Calculated properties

Calculations on β-germanium(II) telluride with DFT-LDA yield an arithmetic mean of the Voigt and Reuss shear moduli of 47.56 GPa, a Hill Young's modulus E_H of 113.0 GPa, an elastic stiffness constant C11 of 185.5 GPa, an elastic stiffness constant C12 of -2.14 GPa, an elastic stiffness constant C44 of 29.07 GPa and a Hill-averaged Poisson ratio of 0.188. In experiments on GeTe (R3m), the shear modulus is 23.4 GPa (ultrasonic pulse-echo time of flight) and the Poisson's ratio is 0.27 (resonant ultrasound spectroscopy at room temperature). In experiments on GeTe (rhombohedral, R3m), the Young's modulus is 58.5 GPa (ceramic, 300 K, derived from ultrasonic sound velocities).
With PET-OMAD-S (machine-learned potential), we obtain for In2Ga5P2Sb5 (Cm, no. 8) an arithmetic mean of the Voigt and Reuss shear moduli of 26.16 GPa and a Hill Young's modulus E_H of 66.94 GPa.
With r2SCAN meta-GGA, we obtain for wurtzite cadmium monosulfide (P6_3mc, no. 186) an arithmetic mean of the Voigt and Reuss shear moduli of 16.89 GPa, a Hill Young's modulus E_H of 46.34 GPa, a Hill-averaged Poisson ratio of 0.372, a polycrystalline P-wave velocity of 4.191 km s⁻¹, a S-wave velocity of the polycrystalline material of 1.891 km s⁻¹ and an elastic-constant Debye temperature T_D of 216.0 K. In experiments on CdS (P63mc), the shear modulus is 15 GPa (hexagonal, polycrystal, 293 K), the Young's modulus is 42 GPa, the Poisson's ratio is 0.38 (hexagonal, 293 K, polycrystal average from single-crystal data), the longitudinal speed of sound is 4.25 km/s (single crystal, low temperature, resonant Brillouin scattering), the transverse speed of sound is 1.8 km/s (300 K) and the Debye temperature is 219 K (wurtzite, 0 K).
With PET-MAD-S 1.6 (machine-learned potential), we obtain for ordered Ga0.5Al0.5As (Pmn2_1, no. 31) an arithmetic mean of the Voigt and Reuss shear moduli of 39.95 GPa, a Hill Young's modulus E_H of 100.0 GPa, a Hill-averaged Poisson ratio of 0.252, a H_V (empirical estimate) of 6.032 GPa, a polycrystalline P-wave velocity of 5.192 km s⁻¹ and a S-wave velocity of the polycrystalline material of 2.989 km s⁻¹.
With MACE-MPA-0+D3(BJ) (machine-learned potential), we obtain for HfGeO4 (Pmn21) an arithmetic mean of the Voigt and Reuss shear moduli of 102.5 GPa, a Hill Young's modulus E_H of 263.7 GPa, a Hill-averaged Poisson ratio of 0.286, a polycrystalline P-wave velocity of 6.572 km s⁻¹, a S-wave velocity of the polycrystalline material of 3.600 km s⁻¹ and an elastic-constant Debye temperature T_D of 537.0 K.
Calculations on CdHgSTe (Pmm2, no. 25) with DFT (PBE) (remark: doubtful) yield an arithmetic mean of the Voigt and Reuss shear moduli of 13.78 GPa, a Hill Young's modulus E_H of 37.29 GPa, a Hill-averaged Poisson ratio of 0.353, a polycrystalline P-wave velocity of 3.107 km s⁻¹, a S-wave velocity of the polycrystalline material of 1.480 km s⁻¹ and an elastic-constant Debye temperature T_D of 157.5 K.
Calculations on MgZnSi2O6 (C2/c, no. 15) with SevenNet-0 (machine-learned potential) yield an arithmetic mean of the Voigt and Reuss shear moduli of 30.88 GPa, a Hill Young's modulus E_H of 83.32 GPa, a Hill-averaged Poisson ratio of 0.349, a polycrystalline P-wave velocity of 6.906 km s⁻¹, a S-wave velocity of the polycrystalline material of 3.324 km s⁻¹ and an elastic-constant Debye temperature T_D of 457.6 K.
Calculations on InS (indium(II) sulfide) (P-6m2, no. 187) with PET-OMat-S+D3(BJ) (machine-learned potential) yield an arithmetic mean of the Voigt and Reuss shear moduli of 17.77 GPa, a Hill Young's modulus E_H of 44.38 GPa, an elastic stiffness constant C11 of 72.94 GPa, an elastic stiffness constant C12 of 20.83 GPa, an elastic stiffness constant C13 of 12.67 GPa and an elastic stiffness constant C33 of 40.15 GPa.
Calculations on Pd2Pt2GeSi3 (Pm, no. 6) with PET-OMat-S (machine-learned potential) yield an arithmetic mean of the Voigt and Reuss shear moduli of 58.87 GPa and a Hill Young's modulus E_H of 156.1 GPa.
With DFT (PBE), we obtain for YPb3 (Pm-3m, no. 221) an arithmetic mean of the Voigt and Reuss shear moduli of 9.63 GPa, a Hill Young's modulus E_H of 27.12 GPa, an elastic stiffness constant C11 of 53.63 GPa, an elastic stiffness constant C12 of 46.55 GPa, an elastic stiffness constant C44 of 18.33 GPa and a Hill-averaged Poisson ratio of 0.408.
Calculations on InF3 (indium trifluoride) (Pm-3m, no. 221) (at the lattice parameters of ScF3) with PET-MAD-S 1.6 (machine-learned potential) yield an arithmetic mean of the Voigt and Reuss shear moduli of 39.02 GPa, a Hill Young's modulus E_H of 107.1 GPa, an elastic stiffness constant C11 of 335.3 GPa, an elastic stiffness constant C12 of 41.32 GPa, an elastic stiffness constant C44 of 8.73 GPa and a Hill-averaged Poisson ratio of 0.372.
Calculations on Cd2SSe (R3m) with SevenNet-0 (machine-learned potential) yield an arithmetic mean of the Voigt and Reuss shear moduli of 14.13 GPa, a Hill Young's modulus E_H of 38.54 GPa, an elastic stiffness constant C11 of 69.83 GPa, an elastic stiffness constant C12 of 37.12 GPa, an elastic stiffness constant C13 of 34.33 GPa and an elastic stiffness constant C33 of 73.77 GPa.